compound  symmetry  case  theory  remark  result  expt.
cubic BaTiO3  -  +2.4% biaxial strain in the (001) plane, other dimensions held  DFT (PBEsol)  -  calculated minimum direct band gap 1.782 eV  unstrained BaTiO3 (Pm-3m): band gap = 3.41 eV (thermal gap from high-temperature equilibrium conductivity (above 600 C), conductivity minimum vs PO2)
HfO2  Pbcn  -  DFT (PBEsol)  -  V/N 12.0 Å³ per atom  HfO2 (P21/c): volume = 11.53 Å³/atom (diffraction)
Ga2AlSb3  I-4m2  on the lattice of Ga2AlBi3  DFT (PBEsol)  -  avg. NN distance rNN 2.743 Å; average nearest-neighbor distance at the 4-coordinate Sb site 2.745 Å  -
ordered GeS0.5Se0.5  Pmn21  -  r2SCAN+rVV10  doubtful  me* 0.32 m0  -
ordered Ba0.5Ca0.5  Pm-3m  -  r2SCAN meta-GGA  -  minimum optical phonon frequency ω_min at the Γ point (imaginary modes negative) 124.5 cm^-1  -
cubic perovskite LaAlO3  -  +2.25% biaxial strain in the (001) plane  MACE-MPA-0+D3(BJ) (machine-learned potential)  without LO-TO splitting  highest Γ-point phonon frequency 698 cm^-1  -
LiBiTe2  R-3m  -  HSE06@PBE  -  calculated minimum direct band gap 1.488 eV  -
ordered Na0.5Li0.5TaO3  R3  -  DFT (PBEsol)  -  formation energy per atom -2.71 eV per atom  -
ZnSiN2  P3m1  -  PET-MAD-S 1.6 (machine-learned potential)  -  GH 103.9 GPa; Hill-averaged Young's modulus 262.3 GPa; ΔE relative to Pna21 320.3 meV atom⁻¹; Poisson's ratio from the Hill-averaged bulk and shear moduli 0.263; polycrystalline P-wave velocity 8.172 km/s; polycrystalline shear wave velocity 4.636 km/s  -
InGa2P3  Imm2  -  PET-OMAD-S (machine-learned potential)  -  V/N 21.8 Å³ per atom  -
TiMoC2  R-3m  -  DFT (PBE)  -  DOS near EF (about ±0.2 eV) 0.340 states/eV per atom; ⟨vF⟩ 5.118 10⁵ m/s  -
MoS2  -  sheet, +2% uniaxial strain along a shortest lattice vector, other dimensions held  PBE+SOC  -  calculated VBM–CBM gap 1.41 eV  -